Simulation summary

When SrGa4 (I4/mmm) is measured, a = 4.43, c = 10.71 Å (BaAl4 type). With r2SCAN, we obtain for SrGa4 in I4/mmm a unit-cell parameter a of 4.422 Å, a lattice parameter c of 10.70 Å, a D_calc of 5.819 g/cm^3 and an average nearest-neighbor distance ⟨dNN⟩ of 2.731 Å.
In the lab, Sn (I4/mmm) shows a = 3.182, c = 5.831 Å (diffraction). In the lab, Sn (phase not stated) shows a density of 7.3 g/cm³ (293 K, higher of two allotrope values). Calculations on bct Sn in I4/mmm with r2SCAN yield a unit-cell parameter a of 3.533 Å, a lattice parameter c of 4.346 Å, a D_calc of 7.267 g/cm^3, an average nearest-neighbor distance ⟨dNN⟩ of 3.311 Å and an average nearest-neighbor distance around Sn (CN = 12) of 3.385 Å.
Experimentally, ZnO (P63mc) has a = 3.249, c = 5.207 Å (wurtzite, 298 K, natural zincite) and a density of 5.67 g/cm³ (zincite). Calculations on wurtzite ZnO in P63mc with PBEsol yield a unit-cell parameter a of 3.231 Å, a lattice parameter c of 5.216 Å, a D_calc of 5.730 g/cm^3, an average nearest-neighbor distance ⟨dNN⟩ of 1.970 Å, a shortest O nearest-neighbour distance of 1.970 Å and a longest O bond length in the first coordination shell of 1.977 Å.
Experimentally, CeO2 (Fm-3m) has a = 5.41 Å (fluorite, X-ray diffraction) and a density of 7.22 g/cm³. Calculations on ceria (CeO2) in Fm-3m with r2SCAN yield a unit-cell parameter a of 5.435 Å, a D_calc of 7.121 g/cm^3, an average nearest-neighbor distance ⟨dNN⟩ of 2.353 Å, a shortest Ce nearest-neighbour distance of 2.353 Å and a longest Ce bond length in the first coordination shell of 2.353 Å.
Calculations on TaRuNiAl in P4mm with PBEsol yield a unit-cell parameter a of 2.992 Å, a lattice parameter c of 6.148 Å, a D_calc of 11.10 g/cm^3 and an average nearest-neighbor distance ⟨dNN⟩ of 2.575 Å.
Calculations on CuAu-ordered GaP0.5As0.5 (+2.25% biaxial strain in the (001) plane) with PBEsol yield a unit-cell parameter a of 4.011 Å, a lattice parameter c of 5.429 Å, a D_calc of 4.664 g/cm^3, an average nearest-neighbor distance ⟨dNN⟩ of 2.408 Å, a shortest Ga nearest-neighbour distance of 2.394 Å and a longest Ga bond length in the first coordination shell of 2.450 Å.
With PBEsol, we obtain for ordered W0.25Mo0.75 in P4/mmm a unit-cell parameter a of 3.137 Å, a lattice parameter c of 6.274 Å, a D_calc of 12.69 g/cm^3 and an average nearest-neighbor distance ⟨dNN⟩ of 2.715 Å.
In the lab, K (Im-3m) shows a = 5.25 Å (bcc, equilibrium value at absolute zero). With PBEsol, we obtain for K in Im-3m (remark: doubtful) a unit-cell parameter a of 5.211 Å, an average nearest-neighbor distance ⟨dNN⟩ of 4.513 Å and an average nearest-neighbor distance around K (CN = 8) of 4.513 Å.
With PBEsol, we obtain for InAlN2 in P3m1 a unit-cell parameter a of 3.304 Å, a lattice parameter c of 5.442 Å, a D_calc of 5.481 g/cm^3 and an average nearest-neighbor distance ⟨dNN⟩ of 1.953 Å.
As measured, CaMg2Sb2 (Al2CaSi2 type, P-3m1) at ambient pressure has a density of 3.95 g/cm³ (direct density measurement). As measured, CaMg2Sb2 (P-3m1) at ambient pressure has a = 4.66, c = 7.58 Å (diffraction). With PBEsol, we obtain for CaMg2Sb2 in P-3m1 (at 1 GPa) a unit-cell parameter a of 4.612 Å, a lattice parameter c of 7.393 Å, a D_calc of 4.050 g/cm^3, an average nearest-neighbor distance ⟨dNN⟩ of 2.901 Å, a shortest Sb nearest-neighbour distance of 2.826 Å and a longest Sb bond length in the first coordination shell of 3.200 Å.
In experiments on BaTe (Fm-3m) at ambient pressure, the density is 5.13 g/cm³ (298 K). In experiments on BaTe (cF8, Fm-3m) at ambient pressure, a = 7 Å. Calculations on rock-salt BaTe in Fm-3m (at 1 GPa) with PBEsol yield a unit-cell parameter a of 6.882 Å, a D_calc of 5.399 g/cm^3, an average nearest-neighbor distance ⟨dNN⟩ of 3.441 Å, a shortest Ba nearest-neighbour distance of 3.441 Å, a longest Ba bond length in the first coordination shell of 3.441 Å and a (V − V0)/V0 of -2.861 %.
Experimentally, Li2RhGa (F-43m) has a = 6.032 Å (diffraction). With PBEsol, we obtain for Li2RhGa in F-43m a unit-cell parameter a of 5.914 Å, a D_calc of 5.988 g/cm^3 and an average nearest-neighbor distance ⟨dNN⟩ of 2.561 Å.